Computed values

1. L10 CoPt in P4/mmm, +3.38% [100]/[001] shear strain: r2SCAN+SOC net magnetization 1.2 μ_B/atom [measured: unstrained CoPt (P4/mmm): net moment = 1.2 μB/atom]
2. SmAg2Ge2 in I4/mmm, +2% biaxial strain in the (001) plane: GGA-PBEsol net magnetization 1.1 μ_B/atom
3. Fe5Si in P-3m1: PBEsol+SOC net magnetization 1.7 μ_B/atom
4. MnCo₅Ga₂ in I4/mmm: GGA-PBEsol net magnetization 1.1 μ_B/atom
5. Sr₂HfIrO₆ in C2/m, at p = 10 GPa: r²SCAN net magnetization 0.1 μ_B/atom
6. NpPd₂Si₂ in I4/mmm, +3.6% equibiaxial strain in (110): r²SCAN (remark: not the ground state) net magnetization 0.8 μ_B/atom
7. TaMoCo₃Cu in R3m: GGA-PBEsol net magnetization 0.1 μ_B/atom
8. Fe5Co4Pt in P4/mmm, +3.6% uniaxial strain along [001]: GGA-PBEsol net magnetization 2.1 μ_B/atom
9. Fe₃CoMn₂ in C2/m: OFR2 (remark: doubtful) net magnetization 0.2 μ_B/atom
10. LuMn₂Sn₂ in I4/mmm, in the unit cell of LuMn₂Ge₂: r²SCAN net magnetization 1.2 μ_B/atom
11. UAl3 in Pm-3m, +1.5% uniaxial strain along [001]: TM (remark: not the ground state) net magnetization 0.6 μ_B/atom
12. FePt₂Mn in Pmmm: r²SCAN (remark: not the ground state) net magnetization 2.0 μ_B/atom